Computed values

[DFT-PBEsol] Cs2NaSmCl6 (space group Fm-3m), at 2 GPa: DOS near EF (about ±0.2 eV) = 1.099 states/eV per atom, degree of spin polarisation around EF = 100 %, maximum site-projected spin moment = 5.035 μB
[DFT-HSE06] Ti4SnSe6Te4 (space group #156) (remark: doubtful: it includes the strain energy of another functional's geometry): formation energy per atom = -0.91 eV atom⁻¹
[HSE12s+SOC] Zn2GaMg (space group Pmma), +2% uniaxial strain along [001], other dimensions held: DOS near EF (about ±0.2 eV) = 0.277 states/eV per atom
[SOGGA11] CoC4N2H4Br2 (space group Cmmm) (remark: doubtful: it includes the strain energy of another functional's geometry): formation energy per atom = 0.05 eV atom⁻¹
[PET-OMat-S (machine-learned potential)] cobalt metal (Co) (space group #223): Hill-averaged shear modulus GH = 50.55 GPa, polycrystalline Young's modulus (Hill) = 139.0 GPa, c11 = 348.5 GPa, c12 = 104.1 GPa, c44 = 25.29 GPa, Poisson's ratio (Hill) = 0.375; vs experiment: Co (P63/mmc): shear modulus = 78 GPa, Young's modulus = 211 GPa (modulus in tension), Poisson's ratio = 0.32 (single crystal, Voigt-Reuss average of measured single-crystal constants)
[MACE-MPA-0 (machine-learned potential)] Ti2Co3NiAl10 (space group #38), uniaxial strain ε = +1.6% along [010]: E_strain = 2.085 meV atom⁻¹, uniaxial tensile stress (negative in compression) = 2.959 GPa
[DFT-PBEsol] Y3Cu2In3 (space group #189) (remark: doubtful: the k-mesh, or the interpolation on it, may be too coarse): unit-cell edge length a = 7.453 Å, cell parameter along the c axis = 3.671 Å
[DFT-PBEsol] LiHTe (space group #26), (100) plane strained biaxially by +1.5% (remark: doubtful): average electron effective mass = 0.51 m_0
[DFT-PBEsol] Ba3Nb2SnO9 (space group #164), (10-10) plane strained biaxially by +2%: volume = 14.1 Å^3/atom
[DFT-HSE06] Sr2MgIn3 (space group #8): formation energy per atom = -0.46 eV atom⁻¹
[SOGGA] AlBiS (space group #36), (001) plane strained biaxially by -3%: volume = 25.2 Å^3/atom
[r2SCAN+D3(BJ)] C2CuN2Se2 (space group #12), P = 0.5 GPa: DOS near EF (about ±0.2 eV) = 0.233 states/eV per atom, degree of spin polarisation around EF = -13.44 %, maximum site-projected spin moment = 0.231 μB
[r2SCAN+rVV10] YFeIrSi2 (space group #119): DOS near EF (about ±0.2 eV) = 0.406 states/eV per atom
[DFT-PBEsol] Cu4In3 (space group #139) (remark: doubtful): DOS near EF (about ±0.2 eV) = 0.335 states/eV per atom
[MACE-MPA-0 (machine-learned potential)] HfTa2Fe3 (space group #123) (remark: without LO-TO splitting): ω_max(Γ) = 216 cm^-1
[DFT-r2SCAN] niobium hemicarbide (Nb2C) (space group #164), (11-20) plane strained biaxially by +2%: unit-cell edge length a = 3.171 Å, cell parameter along the c axis = 5.082 Å, calculated density = 7.544 g/cm^3, avg. NN distance rNN = 2.198 Å, minimum distance from Nb to its nearest neighbors = 2.198 Å, longest Nb bond length in the first coordination shell = 2.238 Å; vs experiment: unstrained Nb2C (Mo2C type, P-3m1): a = 3.122, c = 4.964 Å, density = 7.85 g/cm³ (x-ray)
[DFT-PBEsol] Mg2CdS2Te (space group #36), (001) plane strained biaxially by +4.5%: average electron effective mass = 0.19 m_0
[TM] HfFeSb (space group #186): formation energy per atom = -0.42 eV atom⁻¹
[rVV10] C4Cl6 (space group #12): volume = 23.8 Å^3/atom
[PET-OMAD-S (machine-learned potential)] rhombohedral elemental bismuth, (10-10) plane strained biaxially by +1%: volume = 34.8 Å^3/atom; vs experiment: unstrained Bi (R-3m): volume = 34.99 Å³/atom (4 K, diffraction)
[GW (G₀W₀@PBE)] Ga2PAs (space group #156): calculated energy gap = 1.46 eV; vs experiment: Ga2PAs (alloy, F-43m): band gap = 2.0 eV (300 K)
[DFT-r2SCAN] La2OSeF2 (space group #166), P = 4 GPa: average electron effective mass = 1.39 m_0
[DSH] Cs2ScI5 (space group #123), uniaxial strain ε = +1.5% along [001]: calculated minimum direct band gap = 4.729 eV
[DFT-HSE06] Cd3SnS2Se2 (space group #25), lattice fixed to that of Pb3SnS2Se2: calculated energy gap = 0.00 eV